HfTa2Nb3C6 (space group P3m1) by DFT-r2SCAN → cell parameter a 3.183 Å, lattice parameter c 15.58 Å
In11GaAl6As18 (space group P1) by DFT-HSE06 → cell parameter a 9.388 Å, lattice parameter b 11.11 Å, lattice parameter c 11.11 Å
ordered ZrS1.75Se0.25 (space group P3m1), Hf substitutional on Zr (site 2 of 4), 1 in 12 by r²SCAN+D3(BJ) → cell parameter a 3.680 Å, lattice parameter c 23.53 Å, average nearest-neighbor distance at the 6-coordinate dopant site 2.593 Å, ΔV_atom/V_atom -0.184 %
NbWTe4 (space group Cm) by r²SCAN+D3(BJ) → cell parameter a 13.92 Å, lattice parameter b 3.622 Å, lattice parameter c 6.255 Å, crystallographic density Dx 8.387 g/cm³, nearest-neighbor distance averaged over all atoms 2.733 Å, angle β between the conventional lattice vectors a and c 98.76 degrees
Zr6In2N (space group Fm-3m) by DFT-r2SCAN → cell parameter a 9.006 Å, crystallographic density Dx 7.192 g/cm³, nearest-neighbor distance averaged over all atoms 2.477 Å, separation of the closest pair of atoms 2.275 Å
Mg3ZnSi2O8 (space group R-3m), Cl substitutional on O (3-fold site), 1 in 16 by DFT-r2SCAN → cell parameter a 5.926 Å, lattice parameter c 14.00 Å, mean nearest-neighbor distance dNN of the dopant site 2.155 Å, ΔV_atom/V_atom 8.031 %
Hf3ZrS4Se4 (space group P2/m), Bi substitutional on Se (next to 3 Hf), 1 in 8 by r²SCAN+D3(BJ) → cell parameter a 6.427 Å, lattice parameter b 3.667 Å, lattice parameter c 12.49 Å, average nearest-neighbor distance at the 3-coordinate dopant site 3.012 Å, ΔV_atom/V_atom 1.908 %
Cd2Zn2SeTe3 (space group P-4m2), Mg substitutional on Cd, 1 in 8 by DFT-r2SCAN → cell parameter a 4.384 Å, lattice parameter c 12.51 Å, average nearest-neighbor distance at the 4-coordinate dopant site 2.768 Å, ΔV_atom/V_atom -0.285 %
1T-TiTe2 (space group P-3m1) by r²SCAN+D3(BJ) → cell parameter a 3.779 Å, lattice parameter c 6.555 Å [observed: a = 3.777, c = 6.498 Å (diffraction structure refinement)]
Ba2H3Br (space group P-3m1), O substitutional on H (12-fold site), 3.7% O by DFT-r2SCAN → cell parameter a 4.442 Å, lattice parameter c 7.658 Å, average nearest-neighbor distance at the 12-coordinate dopant site 2.871 Å, ΔV_atom/V_atom -0.234 %
GaSb (space group P4_2/mnm) by DFT-r2SCAN → cell parameter a 7.495 Å, lattice parameter c 4.341 Å, crystallographic density Dx 5.216 g/cm³, nearest-neighbor distance averaged over all atoms 2.642 Å, separation of the closest pair of atoms 2.642 Å [observed: GaSb (sphalerite, F-43m): density = 5.619 g/cm³]
SrCuAl2 (space group R-3m), Eu substitutional on Sr, 1 in 8 by DFT-PBEsol → cell parameter a 4.216 Å, lattice parameter c 17.24 Å, average nearest-neighbor distance at the 20-coordinate dopant site 3.724 Å, ΔV_atom/V_atom -1.092 %
TiTaIr2Co4 (space group Pmm2) by DFT-PBEsol → cell parameter a 3.657 Å, lattice parameter b 3.674 Å, lattice parameter c 7.368 Å
C15 NbCo2 (space group Fd-3m), Mg substituting for Co, 1 in 16 by DFT-r2SCAN → cell parameter a 6.723 Å, average nearest-neighbor distance at the 6-coordinate dopant site 2.426 Å, ΔV_atom/V_atom 2.195 %
PbCdSn2Se4 (space group Pmmm) by DFT-r2SCAN → cell parameter a 4.204 Å, lattice parameter b 6.019 Å, lattice parameter c 8.445 Å
W2Mo2CrC5 (space group Amm2) by DFT-r2SCAN → cell parameter a 2.795 Å, lattice parameter b 2.880 Å, lattice parameter c 24.81 Å